B1 Co1 Nb1 (Pnma), non-spin-polarized by r2SCAN -> formation energy -0.52 eV/atom
B6 V2 Zr1 (P6/mmm) by r2SCAN -> theoretical band gap Eg 0.00 eV
Li3As (Fm-3m) by HSE06 -> theoretical min. direct gap 3.29 eV, crystal density 2.82 g/cm3 [experiment: Li3As (Na3As type, P63/mmc): density 2.42 g/cm³]
Pb3O4 (Pnnm) by r2SCAN+rVV10 -> formation energy -1.10 eV/atom [experiment: Pb3O4 (P42/mbc): formation enthalpy -718.6 kJ/mol (298 K, Kubaschewski thermochemical tables)]
calcium magnesium dioxide (R3̄m) by r2SCAN -> shear modulus G 90 GPa, Young's modulus 221 GPa
Li2FeO4 (R-3) by r2SCAN+U -> crystal density 2.57 g/cm3, E_compound − E_competing phases 215 meV/atom
Co1 Cr1 I4 (Pc) by r2SCAN+U+rVV10 -> crystal density 5.32 g/cm3, E_compound − E_competing phases 37 meV/atom
AgBiO3 (R-3) by r2SCAN+rVV10 -> mean atomic volume 14.4 Å3/atom [experiment: volume 14.81 Å³/atom (diffraction)]
hexagonal Laves phase TaCr₂ by r2SCAN -> mean atomic volume 13.7 Å3/atom [experiment: volume 14.11 Å³/atom (diffraction)]
Li2FeH5 (Cmcm) by PBE -> maximum on-site magnetic moment 0.83 Bohr magnetons, μ_0M_s 0.22 T, absolute spin polarisation at the Fermi level 90 %, E(lowest non-FM order) − E(FM) 1 meV per magnetic atom
Cs2Tl4SbF9 (P1) by r2SCAN+rVV10 -> magnetization M 0.00 μ_B/atom
Cu3 Sb4 Y3 (I4̄3d) by evGW0 from PBE -> Eg^dir (evGW₀) 0.73 eV
As2 K1 Pt4 (R3̄m) by r2SCAN -> magnetization M 0.00 μ_B/atom
As1 La2 Sb1 (R3̄m), compare: mixture by RPBE -> GGA-RPBE atomic volume 33.19 Å3/atom, ΔEf (RPBE) -1.396 eV/atom
Li1 S8 V4 (P6₃/mmc) by PBEsol -> crystal density 3.60 g/cm3, Fermi-level density of states 0.56 per eV per atom
tricalcium uranate (R3) by r2SCAN -> formation energy -3.38 eV/atom [experiment: Ca3UO6 (phase not stated): formation enthalpy -3305.4 kJ/mol (298.15 K, solution calorimetry)]